Compound  Symmetry  Theory  Remark  V/N [Å³/atom]  experiment
Be2Pr2GeO7  P-421m  TM  not the ground state  11.8  volume = 11.87 Å³/atom (diffraction)